Simulation summary

Formula	Space group	Case	Theory	Remark	Result	experimental value
VO2(B)	C2/m	-	RPBE	-	computed bandgap energy 0.00 eV	band gap = 0.6 eV (give or take 0.1, in a phase that strain holds, at an unstated temperature, by infrared spectroscopy and ellipsometry, on a twinned crystal)
Ge2SbGaTe5	P3m1	+2.4% biaxial strain in the (0001) plane	DFT (LDA)	doubtful: the k-mesh, or the interpolation on it, may be too coarse	electronic density of states near the Fermi level (within about 0.2 eV) 0.235 states/eV per atom	-
Mg2PbSbBr3	P4/mmm, tetragonal	-	MACE-MPA-0 (machine-learned potential)	-	volume per atom 31.1 Å3/atom	-
Ga4N3Cl3	-	two-dimensional structure, -1% uniaxial strain along a shortest lattice vector	HSE06@PBE	doubtful	E_vac − E_VBM 7.44 eV	-
SbSeI	Pnma	-0.5% uniaxial strain along [100]	PBE+D3(BJ)	-	a 8.585 Å; b 4.112 Å; c-axis length 10.41 Å; calculated density 5.921 g/cm³; average nearest-neighbour interatomic distance 2.819 Å; minimum first-shell distance around I 3.154 Å	SbSeI (Pnma): a = 8.708, b = 4.131, c = 10.422 Å (on the paper's own axes); unstrained SbSeI (Pnma): density = 5.88 g/cm³ (298 K, X-ray)
theta-Al2O3	C2/m, monoclinic	+3% uniaxial strain along [010]	PET-OMAD-S+D3(BJ) (machine-learned potential)	-	volume per atom 9.4 Å3/atom	unstrained Al2O3 (C2/m): volume = 9.37 Å³/atom (diffraction)
Y3TlZnP4	P-43m, cubic	-	HSE06@PBE	-	computed E_g (direct) 2.280 eV	-
FeGeSSe	Pmc21	-	DFT-PBEsol	not the ground state	calculated density 5.540 g/cm³; average nearest-neighbour interatomic distance 2.458 Å; a 3.736 Å; b 3.761 Å; c-axis length 10.22 Å; mean distance d_avg of the 3 nearest atoms from the Fe site 2.464 Å	-
BaSrZr2O6	P4/mmm	-	DFT-PBE	-	computed bandgap energy 3.30 eV	-
NiO	-	two-dimensional structure, +2.4% uniaxial strain in its plane, at right angles to a shortest lattice vector	RPBE	-	electron work function 4.45 eV	-
MnP2GeTe6	-	two-dimensional structure	DFT (LDA)	doubtful	electron work function 4.57 eV	-
Al3PAs2	P3m1, trigonal	-	GFN1-xTB (tight binding)	-	modulus of rigidity (Hill average) 31.06 GPa; isotropic Young's modulus in the Voigt–Reuss–Hill (VRH) scheme 80.93 GPa; elastic tensor component C11 117.8 GPa; elastic tensor component C12 47.95 GPa; elastic tensor component C13 39.48 GPa; elastic tensor component C33 125.9 GPa	-